DFT results

r²SCAN+rVV10 run on CdMnTe2 (space group R3m) finished: volume = 32.8 Å³/atom
r²SCAN run on Cs3Pd3S4 (space group Cmmm) finished: volume = 31.4 Å³/atom
r²SCAN run on ordered Ge0.5Si0.5O2 (space group I41md) finished: volume = 8.5 Å³/atom
PBE run on CsB2F7 (space group C2) finished: volume = 18.0 Å³/atom
r²SCAN run on KCaOsO4 (space group P4/nmm) finished: volume = 13.6 Å³/atom
r²SCAN run on bromine(III) fluoride (BrF3) (space group Cmc21) finished: volume = 16.0 Å³/atom; vs measured: volume = 16.07 Å³/atom (diffraction)
r²SCAN+rVV10 run on CsAgHgTe2 (space group I-4m2) finished: volume = 33.1 Å³/atom
PBE run on B2 LaAg finished: volume = 28.1 Å³/atom; vs measured: volume = 26.58 Å³/atom (diffraction)
r²SCAN run on LaPdO3 (space group R-3c) finished: volume = 12.8 Å³/atom; vs measured: LaPdO3 (Pnma): volume = 12.86 Å³/atom (diffraction)
r²SCAN+rVV10 run on Cs3Sb7 (space group P21) finished: volume = 44.6 Å³/atom
PBE run on BiAlSiO5 (space group P-1) finished: volume = 11.5 Å³/atom
r²SCAN+U run on Mg2Fe3CrO8 (space group R-3m) finished: volume = 10.7 Å³/atom
r²SCANh run on SrLaCuH6 (space group Cm) finished: volume = 10.9 Å³/atom
r²SCAN run on cubic perovskite barium cerium oxide finished: volume = 17.6 Å³/atom; vs measured: BaCeO3 (Pnma): volume = 17.01 Å³/atom (diffraction)
r²SCAN run on ReFeSi (space group Cmcm) finished: volume = 11.8 Å³/atom
PBE run on La5Pt2Bi (space group I4/mcm) finished: volume = 30.6 Å³/atom
r²SCAN+rVV10 run on Mn3TiO6 (space group R3) finished: volume = 10.3 Å³/atom
PBE run on KAgS (space group Pnma) finished: volume = 33.2 Å³/atom
r²SCAN run on LaBiReO5 (space group C2/m) finished: volume = 15.1 Å³/atom
r²SCAN run on elpasolite Rb2KScF6 (space group Fm-3m) finished: volume = 18.4 Å³/atom; vs measured: volume = 18.34 Å³/atom (300 K, diffraction)
PBE run on CsCaBi (space group P4/nmm) finished: volume = 46.4 Å³/atom
r²SCAN run on Co2FeSe4 (space group C2/m) finished: volume = 17.4 Å³/atom
r²SCAN+U run on CeZnF6 (space group R-3) finished: volume = 15.5 Å³/atom
r²SCAN run on U2Pt5In4 (space group P-3m1) finished: volume = 21.3 Å³/atom